Simulation summary

In3Pb (Cmmm, orthorhombic) by WC (remark: without LO-TO splitting) => highest phonon wavenumber at q = 0 (without LO–TO splitting) 107 cm^-1
TiW (Pm-3m, cubic), +1% biaxial strain in (001), no Poisson relaxation by DFT-PBEsol (remark: without LO-TO splitting) => highest phonon wavenumber at q = 0 (without LO–TO splitting) 239 cm^-1
CuCdAlO3 (P3m1, trigonal) by MACE-MPA-0 (machine-learned potential) (remark: without LO-TO splitting) => highest phonon wavenumber at q = 0 (without LO–TO splitting) 566 cm^-1
Zr2InSi (P63/mmc) by MACE-MPA-0 (machine-learned potential) (remark: without LO-TO splitting) => highest phonon wavenumber at q = 0 (without LO–TO splitting) 360 cm^-1
SnZnSe2 (P4mm, tetragonal), with the lattice vectors of SnZnS2 by rev-vdW-DF2 (remark: without LO-TO splitting) => highest phonon wavenumber at q = 0 (without LO–TO splitting) 244 cm^-1
Na4AsF (R-3m, rhombohedral) by PET-MAD-S 1.6 (machine-learned potential) (remark: without LO-TO splitting) => highest phonon wavenumber at q = 0 (without LO–TO splitting) 424 cm^-1
NiSi2 (Fm-3m) by DFT-PBEsol (remark: without LO-TO splitting) => highest phonon wavenumber at q = 0 (without LO–TO splitting) 330 cm^-1
rock-salt InP (Fm-3m) by PET-MAD-S 1.6 (machine-learned potential) (remark: without LO-TO splitting) => highest phonon wavenumber at q = 0 (without LO–TO splitting) 159 cm^-1; vs expt.: InP (zinc blende, F-43m): highest zone-centre phonon = 305 cm⁻¹ (single crystal, 300 K, Raman scattering)
L10 PtZn (P4/mmm), -2% biaxial strain in the (001) plane by PET-OMat-S (machine-learned potential) (remark: without LO-TO splitting) => highest phonon wavenumber at q = 0 (without LO–TO splitting) 195 cm^-1
cubic PdSe2 by DFT (r2SCAN) (remark: without LO-TO splitting) => highest phonon wavenumber at q = 0 (without LO–TO splitting) 230 cm^-1; vs expt.: PdSe2 (orthorhombic puckered pentagonal layered, Pbca): highest zone-centre phonon = 271.5 cm⁻¹ (300 K, Raman)
double perovskite Cs2NaScBr6 by DFT-PBEsol (remark: without LO-TO splitting) => highest phonon wavenumber at q = 0 (without LO–TO splitting) 244 cm^-1
GeTe, sheet by DFT-PBE (remark: without LO-TO splitting) => highest phonon wavenumber at q = 0 (without LO–TO splitting) 190 cm^-1
WSSe (P-6m2, hexagonal) by PBE+D3(BJ) (remark: without LO-TO splitting) => highest phonon wavenumber at q = 0 (without LO–TO splitting) 424 cm^-1; vs expt.: WSSe (P3m1): highest zone-centre phonon = 422 cm⁻¹ (film, 1 layer, 10 K, Raman)
KBiHf2O6 (I-42m) by MACE-MPA-0 (machine-learned potential) (remark: without LO-TO splitting) => highest phonon wavenumber at q = 0 (without LO–TO splitting) 748 cm^-1
Sb2TiFeO6 (Pmm2) by SevenNet-l3i5 (machine-learned potential) (remark: not the ground state; without LO-TO splitting) => highest phonon wavenumber at q = 0 (without LO–TO splitting) 873 cm^-1
BaZrAg2Sb4 (P4mm, tetragonal) by PET-OMAD-S (machine-learned potential) (remark: without LO-TO splitting) => highest phonon wavenumber at q = 0 (without LO–TO splitting) 162 cm^-1
HfPtSi (Pnma), +1.5% biaxial strain in the (001) plane by DFT-PBEsol (remark: without LO-TO splitting) => highest phonon wavenumber at q = 0 (without LO–TO splitting) 388 cm^-1
AgBaGaF6 (P312) by DFT-PBE (remark: without LO-TO splitting) => highest phonon wavenumber at q = 0 (without LO–TO splitting) 489 cm^-1
InAlPAs (R3m) by GFN1-xTB (tight binding) (remark: without LO-TO splitting) => highest phonon wavenumber at q = 0 (without LO–TO splitting) 386 cm^-1
ScSi2TaO8 (I-4, tetragonal) by MACE-MPA-0 (machine-learned potential) (remark: without LO-TO splitting) => highest phonon wavenumber at q = 0 (without LO–TO splitting) 843 cm^-1
LuTe3, sheet by DFT-PBEsol (remark: without LO-TO splitting) => highest phonon wavenumber at q = 0 (without LO–TO splitting) 168 cm^-1
MoSSe (P-6m2, hexagonal), under an applied pressure of 2 GPa by GFN1-xTB (tight binding) (remark: doubtful: it relaxed to a cell whose proportions differ from the given one's by over 8%; without LO-TO splitting) => highest phonon wavenumber at q = 0 (without LO–TO splitting) 396 cm^-1; vs expt.: MoSSe (P3m1): highest zone-centre phonon = 442 cm⁻¹ (film, 1 layer, 10 K, Raman)
CdZnSSe (P3m1, trigonal), (0001)-plane biaxial strain: -0.5% by DFT-PBE (remark: without LO-TO splitting) => highest phonon wavenumber at q = 0 (without LO–TO splitting) 282 cm^-1
B1 RbCl by DFT-PBE (remark: without LO-TO splitting) => highest phonon wavenumber at q = 0 (without LO–TO splitting) 104 cm^-1; vs expt.: RbCl (Fm-3m): highest zone-centre phonon = 118 cm⁻¹ (film, far-infrared transmission)